First-principles data

With DFT-PBEsol, we obtain for LaBN2 (No. 2) a lattice constant a of 6.556 Å, a lattice constant b of 6.834 Å and a lattice constant c of 7.761 Å. As measured, it has a = 6.613, b = 6.87, c = 7.798 Å (diffraction, on the paper's own axes).

With DFT-PBEsol, we obtain for oxygen-site nitrogen (N_O) (6-fold site) in lanthanum oxide (No. 164) (-1% biaxial strain in the (0001) plane, 1/18 doping) a net spin moment of the cell of 1 μB.

Calculations on niobium-site molybdenum (Mo_Nb) in Nb2SrBa3O9 (No. 164) (sublattice concentration 1/4) with DFT-PBE (remark: doubtful) yield a net spin moment of the cell of 1 μB and a largest spin moment on one atom of 0.405 μB.

Calculations on a (001)-oriented film of AlCuCo2 (roughly 8 angstroms thick, using the ordered phase's crystallographic axes, outermost aluminum atoms replaced by zinc) with DFT-PBEsol yield a mean distance to the nearest neighbour of 2.416 Å, a height between the outermost atoms of 6.763 Å and a distance from a replaced site to the nearest atom of the rest of the film of 2.494 Å.

With DFT-PBE, we obtain for a neutral N vacancy (site 2 of 2) in beta-Si3N4 (P63/m) (28-atom cell) a mean outward shift of the defect site's first shell of neighbours of -0.096 Å and a largest shift of a host atom of 0.189 Å.

Calculations on aluminum-site tin (Sn_Al) in D03-ordered triiron aluminide (dopant: Sn, 25%) with DFT-PBEsol yield a lattice constant a of 5.744 Å, a mean distance from the doped site to its 8 nearest neighbours of 2.553 Å and a change in volume per atom of 3.107 %.

Calculations on Al3Ga2P4As (No. 8) with DFT-PBEsol yield a lattice constant a of 12.89 Å, a lattice constant b of 3.888 Å, a lattice constant c of 9.526 Å, a density of 3.349 g/cm³, a mean distance to the nearest neighbour of 2.371 Å and a β of the conventional cell of 119.5 °.

With DFT-PBEsol, we obtain for a neutral nitrogen-site vacancy (V_N) (site 1 of 4) in MoCrN2 (No. 156) (32-atom supercell) a mean outward shift of the defect site's first shell of neighbours of 0.018 Å and a largest shift of a host atom of 0.163 Å.

Calculations on antimony-site tellurium (Te_Sb) (site 1 of 3) in In2AsSb (No. 156) (sublattice concentration 1/9) with DFT-r2SCAN (remark: doubtful) yield a substitution energy of -0.17 eV.

With PET-OMAD-S (machine-learned potential), we obtain for AlInYN3 (No. 44) a volume of 11.8 Å³ per atom.

With DFT-r2SCAN, we obtain for Rh2LaAs2(100) surface (No. 129) (8.7 Å thick film) a work function of 3.97 eV.

With PBE0, we obtain for a neutral hydrogen-site vacancy (V_H) (site 2 of 2) in CdMg3H5F3 (No. 38) (24-atom supercell) a calculated gap between filled and empty levels of 1.835 eV, a net spin moment of the cell of 1 μB and a largest spin moment on one atom of 0.157 μB.

With PW91, we obtain for CoAgCaAs2 (No. 119) (remark: not the ground state) a density of states within about 0.2 eV of the Fermi level of 0.747 states/eV per atom.

With DFT-PBEsol, we obtain for a (100)-oriented film of titanium dioxide (roughly 12 angstroms thick) a lattice constant a of 3.739 Å, a lattice constant b of 6.540 Å, a mean distance to the nearest neighbour of 1.843 Å and a height between the outermost atoms of 11.41 Å.

With DFT-PBE, we obtain for Co2TaTiSi2(100) surface (No. 31) (3.6 Å thick film) (remark: doubtful: it includes the strain energy of another functional's geometry) a surface energy of 2.32 J/m².

Calculations on B20 rhodium germanide(001) surface (4.8 Å thick film) with DFT-r2SCAN (remark: doubtful) yield a density of states within about 0.2 eV of the Fermi level of 0.333 states/eV per atom.

Calculations on the (10-10) surface of HfRe2 (P63/mmc) (13.6 Å film) with DFT-PBEsol yield a mean distance to the nearest neighbour of 2.685 Å, a distance between the film's outermost nuclei of 11.87 Å and a shortest distance between two atoms of 2.502 Å.

Calculations on NiRuSi2 (No. 123) with PET-OMat-S (machine-learned potential) yield a volume of 12.0 Å³ per atom.

Calculations on cadmium-site mercury (Hg_Cd) (next to 1 Se and 3 Te) in Cd2SeTe (No. 160) (sublattice concentration 1/14) with DFT-r2SCAN yield a lattice constant a of 4.491 Å, a lattice constant c of 22.01 Å, a mean distance from the doped site to its 4 nearest neighbours of 2.776 Å and a change in volume per atom of 0.116 %.

Calculations on nitrogen-site carbon (C_N) (site 1 of 3) in Nb3Ta2N5 (No. 38) (dopant: C, 20%) with DFT-r2SCAN (remark: doubtful) yield a density of states within about 0.4 eV of the Fermi level of 0.312 states/eV per atom.

With DFT (LDA), we obtain for In3Se2S (No. 8) a mean electron effective mass of 0.08 electron masses.

With DFT-PBEsol, we obtain for GeCSi6 (Pm) a volume of 17.4 Å³ per atom.

With DFT-r2SCAN, we obtain for In3AlP3Sb (Pmm2) a lattice constant a of 4.205 Å, a lattice constant b of 4.205 Å, a lattice constant c of 11.91 Å, a density of 4.620 g/cm³, a mean distance to the nearest neighbour of 2.540 Å and a mean distance from In to its 4 nearest neighbours of 2.633 Å.

With DFT-r2SCAN, we obtain for the (11-20) surface of Ba2N (R-3m) (9.8 Å film) (remark: doubtful: it includes the strain energy of another functional's geometry) a surface energy of 0.33 J/m².

Calculations on indium tantalate (No. 36) with DFT-PBEsol yield a volume of 12.9 Å³ per atom. Measurements on InTaO4 (P2/c) find a volume of 11.98 Å³/atom (diffraction).

With DFT-PBE, we obtain for a (110)-oriented film of AuTi (roughly 7 angstroms thick) a net magnetic moment of 0.45 μB per atom.

Calculations on a neutral carbon self-interstitial (C_i) in YCI (No. 12) (24-atom supercell) with r²SCAN+rVV10 yield a density of states within about 0.4 eV of the Fermi level of 0.141 states/eV per atom.

Calculations on B20 cobalt monogermanide(001) surface (No. 198) (6.9 Å thick film) with DFT-PBE yield a net magnetic moment of 0.14 μB per atom.

With DFT-PBE, we obtain for Al5GaAsP5 (No. 25) a formation energy of -0.57 eV per atom.

Calculations on the (11-20) surface of Al2O3 (R3m) (6.1 Å film) with rigid-ion Morse (force field) yield a surface energy of 2.31 J/m². Experimentally, Al2O3 (phase not stated) has a mean surface energy of 0.905 J/m² (face).

With PBE+D3(BJ), we obtain for a sheet of InSbSTe2 (R3m) (3 layers) (remark: doubtful) an ionization potential of 5.13 eV.

Calculations on Ti2CN(10-10) surface (No. 164) (10.4 Å thick film) with DFT (LDA) yield a density of states within about 0.2 eV of the Fermi level of 0.580 states/eV per atom.